First-principles data

| crystal | space group | system | method | result | measured |
|---|---|---|---|---|---|
| MgHg2ZnTe4 | R3m | - | r2SCAN | mean atomic volume 33.3 Å³/atom | - |
| Zn8Ge (zinc germanide) | I4/mmm, no. 139 | - | PBEsol | mean atomic volume 14.7 Å³/atom | - |
| LuPtC2 (lutetium platinum carbide) | P4/nmm, no. 129 | same cell size and shape as LuNiC2 | mBEEF | calculated bandgap 0.00 eV | - |
| thoreaulite (SnTa2O6) | - | ε = +2% along [010], all other strain components zero | DD-r2SCANH | calculated smallest valence-to-conduction band gap at the same k-point 3.711 eV | - |
| Ti2WP2 | P4/mbm | - | HSE06 | near-Fermi-level density of states (DOS, window half-width ≈ 0.2 eV) 0.372 states/eV per atom; shear modulus (VRH average) 120.6 GPa; polycrystalline Young's modulus (Hill) 301.7 GPa; stiffness matrix element C11 367.6 GPa; stiffness matrix element C12 105.6 GPa; stiffness matrix element C13 139.0 GPa | - |
| C15 Cr2Nb | Fd-3m, no. 227 | external pressure of 4.5 GPa | PBEsol | mean atomic volume 13.3 Å³/atom | Cr2Nb (Fd-3m) at ambient pressure: volume 14.13 Å³/atom (diffraction) |
| Ge2TiSnO6 | Fm-3m, no. 225 | - | SevenNet-0 (machine-learned potential) | softest optical mode frequency at q = 0 (negative if unstable) -285.0 cm⁻¹ | - |
| Al2Co2Ir2FeHf | P-4m2, no. 115 | - | SOGGA | near-Fermi-level density of states (DOS, window half-width ≈ 0.2 eV) 0.681 states/eV per atom; near-EF spin polarization -33.76 %; highest spin magnetic moment among all atomic sites 2.902 μB | - |
| LaF3 (lanthanum fluoride) | P63/mmc, no. 194 | -1% axial strain in the [0001] direction | vdW-DF3-opt2 | calculated smallest valence-to-conduction band gap at the same k-point 6.268 eV | unstrained LaF3 (P-3c1): band gap 11.2 eV (at an unstated temperature) |
| HfTiVTe6 (hafnium titanium vanadium telluride) | P3m1, no. 156 | - | PBEsol+SOC | net magnetic moment μ 0.14 μB/atom | - |
| AlFe2B2 MAB phase | - | all spins aligned parallel | PBEsol | unit cell dimension a 2.894 angstrom; lattice parameter b 11.00 angstrom; lattice constant c 2.793 angstrom; density ρ 5.986 g/cc; mean nearest-neighbour distance 1.996 angstrom | AlFe2B2 (Cmmm): a = 2.926, b = 11.028, c = 2.866 Å (powder X-ray diffraction, on the paper's own axes) |
| YHf2Al4 | I4/mmm | +1.6% biaxial strain in the (001) plane | r2SCAN | E(ε) − E(0) 6.442 meV atom⁻¹; half-trace of the in-plane stress tensor (compression negative) 3.183 GPa | - |